Calculated properties

PBE+D3(BJ) predicts that InGaSeTe [R3m, No. 160] has a theoretical highest occupied to lowest unoccupied eigenvalue gap of 0.093 eV. LDA gives In2TeSe [Cm] (remark: doubtful: the gap is so narrow that the bands may be crossed or inverted) a theoretical E_gap of 0.14 eV. PBE gives the (0001) facet of YGa₃ [P6₃/mmc, No. 194] (t_film = 9.0 Å) a work function Φ of 3.61 eV. TPSS predicts that the (11-20) facet of rhombohedral germanium(II) selenide (t_film = 15.7 Å) has an EA of 4.16 eV. In experiments on GeSe (Pnma), the electron affinity is 4.27 eV (ionisation energy less the band gap).